DFT results

1. chalcopyrite SnZnAs2: PBE0 calculated energy gap 1.2 eV; vs experiment: band gap 0.7 eV (polycrystal, thermal gap from Arrhenius slope of high-temperature conductivity)
2. trirutile ZnSb2O6, at the r2SCAN geometry: HSE06 with spin-orbit coupling calculated energy gap 2.8 eV; vs experiment: band gap 3.31 eV (single crystal, 295 K, UV-vis absorption edge)
3. spinel ZnFe2O4 (Fd-3m): r2SCAN0 calculated energy gap 3.9 eV; vs experiment: optical gap 1.9 eV (spinel, bulk)
4. Bi2CdS4 (bismuth cadmium sulfide) (No. 12): r2SCAN0 formation energy from the elements -0.5 eV/atom
5. CsSbS2 (No. 14): DFT (PBE) atomic volume 35 Å3/atom; vs experiment: volume 32.64 Å³/atom (diffraction)
6. cubic perovskite MnKF3: DFT (LDA) elastic stiffness coefficient c33 145 GPa, elastic stiffness coefficient c44 23.3 GPa, elastic stiffness coefficient c66 23.3 GPa; vs experiment: C44 25.6 GPa (perovskite, single crystal, 298 K, Brillouin light scattering)
7. Nb2CAs MAX phase (No. 194): BLYP elastic stiffness coefficient c33 313 GPa, elastic stiffness coefficient c44 137 GPa, elastic stiffness coefficient c66 96.2 GPa
8. C14 YOs2 (P63/mmc), on the r2SCAN structure: RPA atomization energy per atom 7.51 eV/atom
9. rock-salt PbSe (No. 225): DFT (PBE) formation energy from the elements -0.6 eV/atom; vs experiment: formation enthalpy -102.9 kJ/mol (298 K)
10. Pb5S2I6 (C2/m): RPBE (remark: it relaxed far from the starting structure) atomic volume 48 Å3/atom; vs experiment: volume 35.26 Å³/atom (diffraction)
11. zinc-blende GaP (No. 216): PBE+D3 maximum Gamma-point phonon wavenumber with the LO-TO correction 392 cm-1, LO(Γ) frequency 392 cm-1; vs experiment: zone-centre LO phonon 402 cm⁻¹ (300 K)
12. orthorhombic MnTbO3: RPBE (remark: in its own antiferromagnetic order; 4f moments left out) net magnetization 0.0 μB/atom